Simulation summary

r²SCAN gives ZnHg4S4Se (R3m) (remark: doubtful: the gap is so narrow that the bands may be crossed or inverted) a calculated bandgap of 0.05 eV. r2SCAN+D3(BJ) predicts that Hf3S3Se2Te (Cm) has a formation energy from the elements of -1.41 eV atom⁻¹. optB88-vdW predicts that Ag8CuBi3 (P3m1) has a formation energy from the elements of 0.20 eV atom⁻¹. PBEsol+SOC predicts that Cr3Ta3C2N4 (P3m1) has a D(E) averaged from about 0.4 eV below to about 0.4 eV above EF of 0.532 states/eV per atom, a largest local spin magnetic moment μ_spin of 2.674 μ_B and a maximum absolute m_orb over all atomic sites of 0.027 μ_B. r²SCAN gives In8N2AsP3Sb2 (C2) a R(589 nm) of 37.89 %, an optical constant n at 589 nm of 3.450, an optical constant k at λ = 589 nm of 1.555, an optical constant n at 193 nm of 1.401 and an optical constant k at λ = 193 nm of 2.507. HSE06 predicts that Sn2CuSb3 (Cc) (remark: doubtful: it includes the strain energy of another functional's geometry) has a formation energy from the elements of -0.01 eV atom⁻¹. PBEsol predicts that Ga2AgNiZn4 (P4/mmm) (remark: without LO-TO splitting) has a maximum zone-center phonon frequency (no LO-TO splitting) of 236 1/cm. PBEsol gives Al2AuCuSe4 (I-4) (at 1 GPa) a calculated bandgap of 0.58 eV. PBEsol predicts that RbKNaAgF6 (F-43m) has a D(E) averaged from about 0.2 eV below to about 0.2 eV above EF of 0.899 states/eV per atom. rVV10 gives C6H2B2Cl2O4 (P-1) an average volume per atom of 12.5 Å³ per atom. When it is measured, the volume is 13.04 Å³/atom (100 K, diffraction). r²SCAN gives K2Ru4As3P (Amm2) a D(E) averaged from about 0.2 eV below to about 0.2 eV above EF of 0.486 states/eV per atom. r²SCAN predicts that Mg2Ti5 (C2/m) (uniaxially strained by +2.25% along [010], zero transverse strain) has a D(E) averaged from about 0.2 eV below to about 0.2 eV above EF of 1.257 states/eV per atom, a strain energy of 2.449 meV/atom and a σ (uniaxial, tension positive) of 2.502 GPa.